First-principles data

Ba2RuNbO6 [P4/mmm] by r²SCAN -> average DOS within approximately ±0.2 eV of the Fermi level 0.203 states/eV per atom, highest spin moment of any atom 0.924 Bohr magnetons
GeBiSbS4 [R3m] by rev-vdW-DF2 -> average DOS within approximately ±0.2 eV of the Fermi level 0.415 states/eV per atom
TaWS<sub>2</sub>Se<sub>2</sub> [#156] by GGA-PBE -> average DOS within approximately ±0.2 eV of the Fermi level 0.429 states/eV per atom
ordered W<sub>0.5</sub>Mo<sub>0.5</sub>Co [#65] by GGA-PBE -> average DOS within approximately ±0.2 eV of the Fermi level 0.586 states/eV per atom, average Fermi velocity 4.975 10⁵ m/s
ordered CrP<sub>0.5</sub>As<sub>0.5</sub> [#31], under uniaxial strain of +3% in the [010] direction, other dimensions fixed by TPSS -> average DOS within approximately ±0.2 eV of the Fermi level 0.867 states/eV per atom, spin polarization near the Fermi level 36.46 %, highest spin moment of any atom 1.151 Bohr magnetons
PtIrSi<sub>2</sub> [#31] by WC -> average DOS within approximately ±0.2 eV of the Fermi level 0.134 states/eV per atom
fcc cobalt by GGA-PBEsol -> average DOS within approximately ±0.2 eV of the Fermi level 1.144 states/eV per atom, average Fermi velocity 3.727 10⁵ m/s, spin polarization near the Fermi level -73.64 %, highest spin moment of any atom 1.585 Bohr magnetons, direction-averaged Drude plasma frequency 7.516 eV, direction-averaged resistivity scaling figure of merit (ρ<sub>0λ</sub>) 4.430 10⁻¹⁶ Ω m² [experiment: Co (P63/mmc): plasma energy 3.97 eV (Drude fit by eye to infrared optical constants), product of resistivity and mean free path 12.2 10⁻¹⁶ Ω m² (film, by Fuchs' model, Fuchs-Sondheimer fit of resistivity against thickness); Co (cubic close-packed (fcc), nanocrystalline, Fm-3m): ordered moment 1.8 μB (film, 21.6 nm, for Co, 300 K, SQUID magnetometry)]
HfNb<sub>2</sub>N<sub>3</sub> [#139], +1.5% equibiaxial strain in (110) by r²SCAN+SOC -> average DOS within approximately ±0.2 eV of the Fermi level 0.309 states/eV per atom
titanium (Ti) [#225] by r²SCAN -> average DOS within approximately ±0.2 eV of the Fermi level 1.555 states/eV per atom, average Fermi velocity 3.516 10⁵ m/s, modulus of rigidity (Hill average) 39.29 GPa, isotropic Young's modulus in the Voigt–Reuss–Hill (VRH) scheme 105.5 GPa, structural energy difference ΔE relative to the hcp phase 71.27 meV atom⁻¹, VRH Poisson's ratio 0.342 [experiment: Ti (hcp): Young's modulus 116 GPa (average); Ti (hcp, P63/mmc): Poisson's ratio 0.34; Ti (α, P63/mmc): shear modulus 45.6 GPa]
CuZnO<sub>2</sub> [#187] by GGA-PBEsol -> average DOS within approximately ±0.2 eV of the Fermi level 0.519 states/eV per atom, average Fermi velocity 2.898 10⁵ m/s, highest spin moment of any atom 0.037 Bohr magnetons
Cs<sub>2</sub>AgAsCl<sub>6</sub> [#123], at p = 6 GPa by GGA-PBE (remark: doubtful) -> average DOS within approximately ±0.2 eV of the Fermi level 0.118 states/eV per atom
Pt<sub>2</sub>IrNiGe<sub>4</sub> [#6], at p = 1.5 GPa by RPBE -> average DOS within approximately ±0.2 eV of the Fermi level 0.314 states/eV per atom
PdNi3Si4 [Pm] by r²SCAN -> average DOS within approximately ±0.2 eV of the Fermi level 0.243 states/eV per atom
LaB6 [Pm-3m] by GGA-PBE -> average DOS within approximately ±0.2 eV of the Fermi level 0.133 states/eV per atom, modulus of rigidity (Hill average) 129.8 GPa, isotropic Young's modulus in the Voigt–Reuss–Hill (VRH) scheme 312.1 GPa, elastic modulus C<sub>11</sub> 472.4 GPa, elastic modulus C<sub>12</sub> 25.55 GPa, elastic modulus C<sub>44</sub> 88.79 GPa [experiment: Young's modulus 478 GPa (CaB6 type), C11 453.3 GPa (single crystal, 300 K, sound velocity), C12 18 GPa (single crystal, 200 K, ultrasonic), C44 84 GPa (single crystal, 200 K, ultrasonic)]
Ga<sub>2</sub>NAs [#160], strained +1.5% in shear between [11-20] and [0001] by GGA-PBE -> average DOS within approximately ±0.2 eV of the Fermi level 0.143 states/eV per atom, elastic strain energy 0.507 meV atom⁻¹, tangential stress 0.623 GPa
ordered Sn<sub>0.5</sub>Ge<sub>0.5</sub> [#166] by GGA-PBE -> average DOS within approximately ±0.2 eV of the Fermi level 0.193 states/eV per atom